DFT results

| Compound | Space group | System | Functional | Remark | Result | expt. |
|---|---|---|---|---|---|---|
| Sc3GaAl2N6 | P-3m1 | neutral Sc-on-Ga antisite, 48-atom cell | HSE06 | - | calculated widest band gap in the vicinity of the Fermi level 1.954 eV; calculated ε(lowest unoccupied) − ε(highest occupied) 1.954 eV | - |
| zinc metagermanate ilmenite | - | Pt_Ge, 1 of 8 replaced | HSE06 | - | calculated widest band gap in the vicinity of the Fermi level 3.871 eV; calculated ε(lowest unoccupied) − ε(highest occupied) 3.871 eV | - |
| TlMnAlF6 | P312, no. 149 | H_i (q = 0), supercell of 27 atoms | LDA | - | calculated widest band gap in the vicinity of the Fermi level 1.176 eV; calculated ε(lowest unoccupied) − ε(highest occupied) 0.884 eV | - |
| CaZnSbH | R3m, no. 160 | - | HSE06 | - | calculated widest band gap in the vicinity of the Fermi level 0.861 eV; calculated ε(lowest unoccupied) − ε(highest occupied) 0.861 eV | - |
| YScNb2O8 | C2, no. 5 | Se_O (site 4 of 4), 1 of 16 replaced | r2SCAN | - | calculated widest band gap in the vicinity of the Fermi level 2.488 eV; calculated ε(lowest unoccupied) − ε(highest occupied) 2.488 eV | - |
| BaSbGaS4 | P21/m | - | B3PW91 | - | calculated widest band gap in the vicinity of the Fermi level 3.281 eV; calculated ε(lowest unoccupied) − ε(highest occupied) 3.281 eV | - |
| 1T-tin diselenide | - | - | HSEsol | - | calculated widest band gap in the vicinity of the Fermi level 1.220 eV; calculated ε(lowest unoccupied) − ε(highest occupied) 1.220 eV | band gap 0.97 eV (CdI2 type, single crystal, 300 K, indirect, forbidden transitions, optical absorption edge) |
| BaSi4O9 | P-6c2, no. 188 | Ge_O (2-fold site), 1 of 18 replaced | r2SCAN | - | calculated widest band gap in the vicinity of the Fermi level 1.948 eV; calculated ε(lowest unoccupied) − ε(highest occupied) 1.948 eV | - |
| La2Y2Sc2O9 | Cm, no. 8 | Sc_Y (q = 0) (7-fold site), supercell of 30 atoms | DD-r²SCANH | - | calculated widest band gap in the vicinity of the Fermi level 6.346 eV; calculated ε(lowest unoccupied) − ε(highest occupied) 6.346 eV | - |
| Be2Si2PAs3 | C2, no. 5 | Ge_As (site 2 of 2), 1 of 24 replaced | HSE06 | - | calculated widest band gap in the vicinity of the Fermi level 1.257 eV; calculated ε(lowest unoccupied) − ε(highest occupied) 0.000 eV | - |
| Cd7S4Se2Te | R3m, no. 160 | Va_Se (q = 0) (site 2 of 2), supercell of 42 atoms | HSE06 | - | calculated widest band gap in the vicinity of the Fermi level 0.774 eV; calculated ε(lowest unoccupied) − ε(highest occupied) 0.774 eV | - |
| AgZn3InS5 | P1 | Cd substituting for Zn (site 1 of 6), 1 in 12 | r²SCAN+D4 | - | calculated widest band gap in the vicinity of the Fermi level 1.733 eV; calculated ε(lowest unoccupied) − ε(highest occupied) 1.733 eV | - |
| wurtz-stannite MgCu2SiS4 | - | Pb_Si, 1 of 4 replaced | HSE06 | - | calculated widest band gap in the vicinity of the Fermi level 1.615 eV; calculated ε(lowest unoccupied) − ε(highest occupied) 1.615 eV | undoped MgCu2SiS4 (orthorhombic, Pmn21): band gap 3.2 eV |
| silver thiophosphate | Pmn21, no. 31 | - | DD-r²SCANH | - | calculated widest band gap in the vicinity of the Fermi level 2.553 eV; calculated ε(lowest unoccupied) − ε(highest occupied) 2.553 eV | optical gap 2.43 eV (at room temperature, by diffuse reflectance) |
| NaBaGaF6 | P312 | Pb substituting for Na, 1 in 6 | evGW0@r²SCAN | - | calculated widest band gap in the vicinity of the Fermi level 4.724 eV; calculated ε(lowest unoccupied) − ε(highest occupied) 3.870 eV | - |
| galena (lead sulfide) | - | N_S, 1 of 16 replaced | PBEsol | - | calculated widest band gap in the vicinity of the Fermi level 0.202 eV; calculated ε(lowest unoccupied) − ε(highest occupied) 0.000 eV | undoped PbS (Fm-3m): band gap 0.41 eV (direct) |
| MgCd2S2Se | Cm | neutral Mg interstitial, 36-atom cell | HSE06 | - | calculated widest band gap in the vicinity of the Fermi level 1.255 eV; calculated ε(lowest unoccupied) − ε(highest occupied) 0.713 eV | - |
| Mg3InAlO6 | R3m, no. 160 | Mg_i (q = 0), supercell of 33 atoms | PBEsol | - | calculated widest band gap in the vicinity of the Fermi level 1.044 eV; calculated ε(lowest unoccupied) − ε(highest occupied) 0.078 eV | - |
| GeO2 | Ima2 | Sn substituting for Ge, 25% Sn | r2SCAN | - | calculated widest band gap in the vicinity of the Fermi level 3.775 eV; calculated ε(lowest unoccupied) − ε(highest occupied) 3.775 eV | undoped GeO2 (rutile, P42/mnm): band gap 4.68 eV |
| ZrSiC2 | P3m1, no. 156 | Ta_Zr, 1 of 9 replaced | PBEsol | - | calculated widest band gap in the vicinity of the Fermi level 0.732 eV; calculated ε(lowest unoccupied) − ε(highest occupied) 0.000 eV | - |
| ordered HfS1.75Se0.25 | - | freestanding sheet | HSE06+SOC | - | calculated widest band gap in the vicinity of the Fermi level 1.696 eV; calculated ε(lowest unoccupied) − ε(highest occupied) 1.696 eV | - |
| Cs3FeBr5 | I4/mcm | Bi substituting for Fe, 1 in 4 | SOGGA | doubtful: the moment doesn't fit the electron count, so bands are partly filled on this k-mesh | calculated widest band gap in the vicinity of the Fermi level 1.609 eV; calculated ε(lowest unoccupied) − ε(highest occupied) 0.000 eV | - |
| Mo2SSe3 | Pmm2 | - | rVV10 | - | calculated widest band gap in the vicinity of the Fermi level 0.698 eV; calculated ε(lowest unoccupied) − ε(highest occupied) 0.698 eV | - |
| CsB3H3 | Fm-3m, no. 225 | Al_B, 1 of 24 replaced | RS-DDH | - | calculated widest band gap in the vicinity of the Fermi level 5.885 eV; calculated ε(lowest unoccupied) − ε(highest occupied) 5.885 eV | - |
| Sr4IrO6 | R-3c | As substituting for O, 1 in 24 | PBE0 | doubtful | calculated widest band gap in the vicinity of the Fermi level 1.766 eV; calculated ε(lowest unoccupied) − ε(highest occupied) 1.766 eV | - |
| Na15PbLi16S16 | I4mm, no. 107 | - | HSE06 | - | calculated widest band gap in the vicinity of the Fermi level 2.189 eV; calculated ε(lowest unoccupied) − ε(highest occupied) 1.144 eV; max. atomic spin moment ms 0.314 μB | - |
| GdH2O2Cl | P21/m, no. 11 | Hf_Gd, 1 of 4 replaced | DD-PBE0 | doubtful: the result may owe much to the strain of another method's geometry | calculated widest band gap in the vicinity of the Fermi level 5.131 eV; calculated ε(lowest unoccupied) − ε(highest occupied) 1.378 eV | - |
| Sb2AsS2 | C2/m | Cr substituting for Sb (3-fold site), 1 in 12 | HISS | - | calculated widest band gap in the vicinity of the Fermi level 0.860 eV; calculated ε(lowest unoccupied) − ε(highest occupied) 0.860 eV; total magnetization of the cell 3 μB; max. atomic spin moment ms 3.204 μB | - |
| BiTaO4 | P-1 | P substituting for O (site 3 of 8), 1 in 16 | r²SCAN+D3(BJ) | - | calculated widest band gap in the vicinity of the Fermi level 1.143 eV; calculated ε(lowest unoccupied) − ε(highest occupied) 1.143 eV | undoped BiTaO4 (P-1): band gap 3.06 eV (powder, UV-vis diffuse reflectance) |
| Cs2CaCd2O4 | C2/m, no. 12 | - | TASK | - | calculated widest band gap in the vicinity of the Fermi level 2.844 eV; calculated ε(lowest unoccupied) − ε(highest occupied) 2.844 eV | - |
| LaAgMo2O8 | I-4 | - | HSE06 | - | calculated widest band gap in the vicinity of the Fermi level 4.280 eV; calculated ε(lowest unoccupied) − ε(highest occupied) 4.280 eV | - |
| Cu7IrAl8O16 | P2/m, no. 10 | widely separated impurity pair | BEEF-vdW | doubtful: the moment doesn't fit the electron count, so bands are partly filled on this k-mesh | calculated widest band gap in the vicinity of the Fermi level 1.246 eV; calculated ε(lowest unoccupied) − ε(highest occupied) 0.000 eV | - |